Calculated properties

r²SCAN+rVV10 run on ordered PtSSe0.5Te0.5 (Cm, no. 8), Cr_Pt defect (next to 1 S, 2 Se and 3 Te), 1-in-12 replacement finished: unit-cell parameter a = 12.34 angstrom, b-axis lattice constant = 3.704 angstrom, c-axis lattice parameter = 12.44 angstrom, average of the 6 shortest interatomic distances from the doping site = 2.588 angstrom, ΔV/V (per-atom volumes) = -0.972 %
r2SCAN run on Nb2 Pt1 Ti1 (P4_2/mmc, no. 131) finished: unit-cell parameter a = 5.130 angstrom, c-axis lattice parameter = 5.121 angstrom
r2SCAN run on Ag3 Na1 Se4 Ti1 (P-43m, no. 215) finished: unit-cell parameter a = 6.239 angstrom
r2SCAN run on Cd3Hg2S4Se (F222) finished: unit-cell parameter a = 5.950 angstrom, b-axis lattice constant = 5.951 angstrom, c-axis lattice parameter = 29.72 angstrom
HSE06 run on Mg3V2O8 (magnesium orthovanadate) (Cmce, no. 64), Cu_V defect, 1-in-4 replacement finished: unit-cell parameter a = 6.078 angstrom, b-axis lattice constant = 11.50 angstrom, c-axis lattice parameter = 8.401 angstrom, average of the 4 shortest interatomic distances from the doping site = 1.868 angstrom, ΔV/V (per-atom volumes) = 2.659 %
r2SCAN run on CdHgSeTe (P-4m2) finished: unit-cell parameter a = 4.513 angstrom, c-axis lattice parameter = 12.65 angstrom
r2SCAN run on Br6 Cs2 V1 (Fm-3m, no. 225), Sb_V defect, 1-in-4 replacement finished: unit-cell parameter a = 10.83 angstrom, average of the 6 shortest interatomic distances from the doping site = 2.586 angstrom, ΔV/V (per-atom volumes) = 2.498 %
r2SCAN run on Pt1 Rh1 Sc1 Sn1 (I-4m2, no. 119), Fe_Rh defect, 1-in-8 replacement finished: unit-cell parameter a = 4.213 angstrom, c-axis lattice parameter = 7.559 angstrom, average of the 12 shortest interatomic distances from the doping site = 2.853 angstrom, ΔV/V (per-atom volumes) = -0.522 %
r2SCAN run on Ga8PAs7 (Fmm2) finished: unit-cell parameter a = 7.976 angstrom, b-axis lattice constant = 15.95 angstrom, c-axis lattice parameter = 11.28 angstrom
r2SCAN run on N7 Nb2 Ta5 (P-6m2, no. 187), substitutional vanadium impurity at the niobium site, dopant: V, 25% finished: unit-cell parameter a = 2.930 angstrom, c-axis lattice parameter = 20.06 angstrom, average of the 6 shortest interatomic distances from the doping site = 2.139 angstrom, ΔV/V (per-atom volumes) = -1.364 %
r2SCAN run on C1 N5 Zr6 (C2/m, no. 12) finished: unit-cell parameter a = 5.644 angstrom, b-axis lattice constant = 9.779 angstrom, c-axis lattice parameter = 5.650 angstrom, conventional unit-cell parameter β = 109.5 °
r2SCAN run on BaMg6Al2 (P4/mmm) finished: unit-cell parameter a = 4.783 angstrom, c-axis lattice parameter = 9.915 angstrom
r2SCAN run on Ag2 Ge1 Hg1 Te4 (I-4, no. 82) finished: unit-cell parameter a = 6.424 angstrom, c-axis lattice parameter = 12.54 angstrom
r2SCAN run on Ir7 Ni1 (Fm-3m, no. 225), Ru_Ir defect (next to 12 Ir), 1-in-28 replacement finished: unit-cell parameter a = 7.630 angstrom, average of the 12 shortest interatomic distances from the doping site = 2.689 angstrom, ΔV/V (per-atom volumes) = -0.178 %
r2SCAN run on C4 Co1 Cs1 O4 (I-4, no. 82) finished: unit-cell parameter a = 8.341 angstrom, c-axis lattice parameter = 5.332 angstrom
r2SCAN run on S4 Sc3 (P-1, no. 2), O_S defect (5-fold site), 1-in-16 replacement finished: unit-cell parameter a = 3.639 angstrom, b-axis lattice constant = 6.302 angstrom, c-axis lattice parameter = 6.346 angstrom, average of the 5 shortest interatomic distances from the doping site = 2.368 angstrom, ΔV/V (per-atom volumes) = -3.026 %
r2SCAN run on Cr3 N2 (C2/m, no. 12), O_N defect (site 2 of 3), 1-in-18 replacement finished: unit-cell parameter a = 13.47 angstrom, b-axis lattice constant = 2.705 angstrom, c-axis lattice parameter = 7.483 angstrom, average of the 6 shortest interatomic distances from the doping site = 2.042 angstrom, ΔV/V (per-atom volumes) = 0.266 %
r2SCAN run on ordered BaHf0.5Zr0.5O3 (Fm-3m, no. 225), K_Ba defect, 1-in-8 replacement finished: unit-cell parameter a = 8.365 angstrom, average of the 12 shortest interatomic distances from the doping site = 3.007 angstrom, ΔV/V (per-atom volumes) = -0.165 %
r2SCAN run on Ca8 Sb5 Te1 (I-4, no. 82), Pb_Sb defect (site 1 of 2), 1-in-10 replacement finished: unit-cell parameter a = 9.505 angstrom, c-axis lattice parameter = 9.480 angstrom, average of the 8 shortest interatomic distances from the doping site = 3.367 angstrom, ΔV/V (per-atom volumes) = 0.648 %
rev-vdW-DF2 run on Br1 H1 I1 Y1 (P-6m2, no. 187) finished: unit-cell parameter a = 3.895 angstrom, c-axis lattice parameter = 14.67 angstrom
r2SCAN run on ordered Cd0.2Hg0.6Zn0.2Se (Imm2, no. 44) finished: unit-cell parameter a = 4.276 angstrom, b-axis lattice constant = 4.276 angstrom, c-axis lattice parameter = 30.55 angstrom
r2SCAN run on ZrFeNi4 (F-43m) finished: unit-cell parameter a = 6.702 angstrom
HSE06 run on H6 Ru1 Sr2 (Fm-3m, no. 225) finished: unit-cell parameter a = 7.582 angstrom, ρ = 4.304 g/cm³, mean nearest-neighbour (NN) spacing = 1.932 angstrom, mean Sr–neighbor distance (12 nearest neighbors) = 2.686 angstrom; vs experiment: a = 7.6 Å (diffraction), density 4.25 g/cm³ (fluorite-type metal lattice)
r2SCAN run on Pt3Al (Pm-3m), Be substituting for Al, 1 in 8 finished: unit-cell parameter a = 3.880 angstrom, average of the 12 shortest interatomic distances from the doping site = 2.726 angstrom, ΔV/V (per-atom volumes) = -0.684 %